{"compound": "SnCuPd2", "space_group": "P3m1", "method": "DFT (PBE)", "average volume per atom [Å^3/atom]": 17.0}
{"compound": "BiHfSrKO6", "space_group": "F-43m", "system": "biaxial ε∥ = -0.75%, (111) plane", "method": "DFT (PBE)", "average volume per atom [Å^3/atom]": 14.4}
{"compound": "NaInS2", "space_group": "R-3m", "system": "+1% biaxial strain in the (0001) plane", "method": "DFT-LDA", "average volume per atom [Å^3/atom]": 20.1, "measured": "unstrained NaInS2 (R-3m): volume 20.76 Å³/atom (diffraction)"}
{"compound": "Pb2TiSnO6", "space_group": "P4/mmm", "method": "MACE-MPA-0+D3(BJ) (machine-learned potential)", "average volume per atom [Å^3/atom]": 13.0}
{"compound": "Cd2SrAs2", "space_group": "P-3m1", "system": "under uniaxial strain of +1% in the [1-100] direction", "method": "PET-MAD-S 1.6 (machine-learned potential)", "average volume per atom [Å^3/atom]": 26.0}
{"compound": "Co3Mn", "space_group": "Pmmm", "method": "DFT (PBEsol)", "remark": "doubtful", "average volume per atom [Å^3/atom]": 10.2}
{"compound": "ScTlK2Br6", "space_group": "Fm-3m", "system": "at 2 GPa", "method": "PET-OMat-S (machine-learned potential)", "average volume per atom [Å^3/atom]": 35.8}
{"compound": "Zn2Ca", "space_group": "P6/mmm", "system": "biaxial ε∥ = -2%, (0001) plane", "method": "MACE-MPA-0 (machine-learned potential)", "average volume per atom [Å^3/atom]": 21.7}
{"compound": "HfWO5", "space_group": "I4mm", "system": "at 8 GPa", "method": "DFT (PBEsol)", "average volume per atom [Å^3/atom]": 18.1}
{"compound": "ThLi2N2", "space_group": "P-3", "system": "at 6 GPa", "method": "DFT (PBEsol)", "average volume per atom [Å^3/atom]": 12.2, "measured": "ThLi2N2 (P-3) at ambient pressure: volume 13.11 Å³/atom (diffraction)"}
{"compound": "CoRuV2Si2", "space_group": "Pmn21", "method": "DFT (PBE)", "average volume per atom [Å^3/atom]": 12.9}
{"compound": "Zn2HgSe3", "space_group": "Immm", "system": "at 5 GPa", "method": "DFT (PBEsol)", "average volume per atom [Å^3/atom]": 18.8}
{"compound": "TaSi4C5", "space_group": "Imm2", "method": "DFT (PBEsol)", "average volume per atom [Å^3/atom]": 11.0}
{"compound": "CaAgAs", "space_group": "P63/mmc", "method": "MACE-MPA-0 (machine-learned potential)", "average volume per atom [Å^3/atom]": 22.7, "measured": "CaAgAs (P-62m): volume 21.32 Å³/atom (diffraction)"}
{"compound": "VC", "space_group": "P63/mmc", "system": "relaxed from the NiAs structure type", "method": "DFT-LDA", "average volume per atom [Å^3/atom]": 8.9, "measured": "VC (Fm-3m): volume 9.14 Å³/atom (diffraction)"}
{"compound": "Sn2InCu3Ag2", "space_group": "Pm", "system": "at 1.5 GPa", "method": "DFT (PBE)", "average volume per atom [Å^3/atom]": 18.3}